boron nitride (P6_3/mmc)
functional: vdW-DF-cx
remark: without LO-TO splitting
highest optical phonon frequency at Γ: 1348 cm⁻¹
measured: highest zone-centre phonon = 1366 cm⁻¹ (hexagonal, AA' stacking, Raman spectroscopy)

Al2PtZn (P-3m1)
functional: GGA-PBEsol
formation energy per atom: -0.44 eV/atom

PdSe2 (Pa-3)
functional: PBE+rVV10L
electronic DOS in a window of about ±0.4 eV centered on the Fermi energy: 0.579 states/eV per atom

BiGaGeTe4, atomically thin sheet
functional: GGA-PBEsol
nearest-neighbor distance averaged over all atoms: 2.867 Å
distance between the outermost atomic planes: 10.66 Å
unit-cell edge length a: 4.122 Å
⟨d⟩ from the Ga site to its 6 NNs: 2.858 Å

ordered PbS0.5Se0.5 (P4/nmm)
functional: r2SCAN+rVV10
remark: without LO-TO splitting
highest optical phonon frequency at Γ: 185 cm⁻¹

ordered GeS0.5Se0.5, atomically thin sheet, +4% uniaxial strain along a shortest lattice vector, other dimensions held
functional: HSE06
conduction band minimum below the vacuum level: 3.37 eV

LuPtTaZn (P4mm), on the lattice of ScTaPtZn
functional: PW91
electronic DOS in a window of about ±0.2 eV centered on the Fermi energy: 0.664 states/eV per atom
mean Fermi velocity ⟨vF⟩: 3.888 10⁵ m/s

Cd2SSe (P4/mmm), started as Pmm2
functional: TPSS
atomic volume: 22.0 Å^3/atom

YFe2 (Fd-3m)
functional: GGA-PBEsol
computed energy band gap: 0.00 eV

disilver sulfide (Cmcm), -1.5% biaxial strain in the (001) plane, other dimensions held
functional: MACE-MPA-0 (machine-learned potential)
remark: doubtful: it relaxed to a cell whose proportions differ from the given one's by over 8%; without LO-TO splitting
highest optical phonon frequency at Γ: 315 cm⁻¹

InNi2Zr2 (P4/mbm)
functional: GGA-PBEsol
formation energy per atom: -0.55 eV/atom

CsCl-type rhodium aluminide
functional: GGA-PBEsol
elastic constant C44: 120.2 GPa
polycrystalline Poisson's ratio ν (Hill average): 0.297
longitudinal sound speed in the polycrystalline material: 6.501 km s⁻¹
shear sound speed (polycrystalline): 3.495 km s⁻¹
Debye temperature from elastic wave velocities: 492.5 K

AlInN2 (P4/mmm)
functional: LAK
atomic volume: 10.9 Å^3/atom

Ge2HfO8Zr (I-4), -3% biaxial strain in the (001) plane
functional: r²SCAN
hole effective mass (harmonic mean over directions): 1.486 m0
E_strained − E_unstrained: 31.25 meV per atom
average in-plane stress (tensile positive): -16.11 GPa

N3NbTiZr (Imm2), -2.4% biaxial strain in the (001) plane
functional: GGA-PBE
electronic DOS in a window of about ±0.2 eV centered on the Fermi energy: 0.372 states/eV per atom

CuMnO2 (P-1)
functional: GGA-PBE
electron band mass: 0.90 m0

ordered ZnSe0.8Te0.2 (I-4m2), +3% shear strain between [110] and [001]
functional: PET-OMAD-S (machine-learned potential)
E_strained − E_unstrained: 2.442 meV per atom
stress in shear: 1.105 GPa

ordered Hf0.5Zr0.5O2 (P-4m2), +2.4% uniaxial strain along [001], other dimensions held
functional: GGA-PBEsol
E_strained − E_unstrained: 5.437 meV per atom
longitudinal stress in uniaxial tension (+) or compression (−): 6.816 GPa

CdMg2O4Zn (P3m1), +2.4% biaxial strain in the (11-20) plane
functional: GGA-PBE
ε⊥ (normal to the (11-20) plane): -2.300 %

RbC8 (Fddd)
functional: RPBE
formation energy per atom: -0.13 eV/atom
measured: formation enthalpy = -48.5 kJ/mol (from graphite and excess metal)

GaIn2P3 (Imm2)
functional: PET-OMAD-S+D3(BJ) (machine-learned potential)
lowest q = 0 optical phonon frequency ν_opt (minus sign if imaginary): 61.55 cm⁻¹

tetragonal silicon(IV) sulfide, +0.8% biaxial strain in the (001) plane
functional: GGA-PBE
lowest q = 0 optical phonon frequency ν_opt (minus sign if imaginary): 110.3 cm⁻¹
relative permittivity εr (electronic contribution, averaged over directions): 5.038
direction-averaged n(0): 2.245
Δn (ne − no): 0.027

manganous chloride (P-3m1)
functional: PBE+D2
remark: not the ground state
largest local spin magnetic moment μ_spin: 4.369 Bohr magnetons
energy per atom referenced to the R-3m structure: 0.12 meV per atom

Br3Cl3Cs2Tl2 (Fmm2)
functional: GGA-PBEsol
hole effective mass (harmonic mean over directions): 0.491 m0